DFT results

Measurements on TeO3 (R-3c) find a volume of 11.27 Å³/atom (diffraction).
Q: What does MACE-MPA-0+D3(BJ) (machine-learned potential) give for beta-tellurium trioxide?
A: The mean atomic volume is 12 Å³ per atom.

Q: What does DFT (PBEsol) give for TiSnPb2O6 [No. 123] (at 6 GPa)?
A: The cell length a is 3.967 Å, the lattice parameter c is 7.886 Å, the density is 9.058 g/cm3, the average nearest-neighbor distance is 2.110 Å, the shortest O–X distance (X in the first shell) is 1.900 Å and the longest O bond length in the first coordination shell is 2.043 Å.

Task: estimate the hybrid DFT (HSE06) result for a sheet of CdTiCl6 (+1.6% biaxial strain in its plane).
Answer: EA 5.4 eV

Q: What does DFT (r2SCAN) give for PtNiGeSi [No. 31]?
A: The density is 10.29 g/cm3, the average nearest-neighbor distance is 2.370 Å, the cell length a is 3.537 Å, the lattice parameter b is 5.458 Å, the lattice parameter c is 5.927 Å and the mean Ni-site bond distance (CN = 10) is 2.623 Å.

Experimentally, unstrained TiMn2 (P63/mmc) has a volume of 13.27 Å³/atom (diffraction).
Q: What does PET-OMat-S (machine-learned potential) give for TiMn2 [P63/mmc] (-2% biaxial strain in the (0001) plane)?
A: The mean atomic volume is 12 Å³ per atom.

Q: What does optB88-vdW give for MoW2TiS8 [No. 156] (under uniaxial strain of +3% in the [11-20] direction, other dimensions fixed)?
A: The energy relative to the unstrained structure is 10.37 meV per atom and the uniaxial stress (tension positive) is 5.778 GPa.

Task: estimate the DFT (PBE) result for InZn2Sc3O8 [No. 8] (under biaxial strain of +0.5% in the (010) plane).
Answer: cell length a 17.96 Å, lattice parameter b 3.394 Å, lattice parameter c 5.975 Å, density 4.663 g/cm3, average nearest-neighbor distance 2.049 Å and shortest Zn–X distance (X in the first shell) 1.994 Å

Q: What does DFT (r2SCAN) give for ilmenite-type manganese metagermanate [No. 148]?
A: The net magnetic moment μ is 0.0 μB per atom.

Q: What does PET-OMat-S (machine-learned potential) give for CuCoTi2 [No. 123]?
A: The bulk elastic modulus is 141 GPa.

Task: estimate the DFT (r2SCAN) result for CsCl-type cobalt aluminide (uniaxially strained by +1.5% along [001]).
Answer: N(E) within ~0.2 eV of EF 0.365 states/eV per atom

Measurements on HfS2 (hexagonal, P-3m1) find a density of 6 g/cm³.
Task: estimate the DFT (LDA) result for HfS2 [P42/nmc].
Answer: cell length a 4.299 Å, lattice parameter c 6.252 Å, density 6.971 g/cm3, average nearest-neighbor distance 2.496 Å and minimum Hf–neighbor distance d_min 2.496 Å

Task: estimate the DFT (PBE) result for ReWO6 [No. 123] (at 12 GPa).
Answer: cell length a 3.756 Å, lattice parameter c 7.515 Å, density 7.300 g/cm3, average nearest-neighbor distance 1.871 Å, longest Re bond length in the first coordination shell 1.878 Å and volumetric strain -4.482 %

Q: What does PBE+D3(BJ) give for ReMoW2Se8 [No. 156] (at 2 GPa)?
A: The mean atomic volume is 19 Å³ per atom.

Q: What does PBE+D3(BJ) give for ordered W0.5Mo0.5Se2 [No. 187] (under biaxial strain of +3.6% in the (0001) plane) (remark: without LO-TO splitting)?
A: The top zone-centre optical mode is 337 cm-1.

As measured, unstrained Bi2Mn2Ba (ThCr2Si2-type, I4/mmm) has an ordered moment of 3.83 μB (single crystal, for Mn, 4 K, single-crystal neutron diffraction).
Q: What does DFT (LDA) give for Bi2Mn2Ba [No. 139] (under biaxial strain of +3.6% in the (100) plane)?
A: The highest spin moment of any atom is 3.754 μ_B.

Task: estimate the SCAN result for GeZnO2 [No. 166].
Answer: calculated lowest direct band-gap energy E_dir 1.042 eV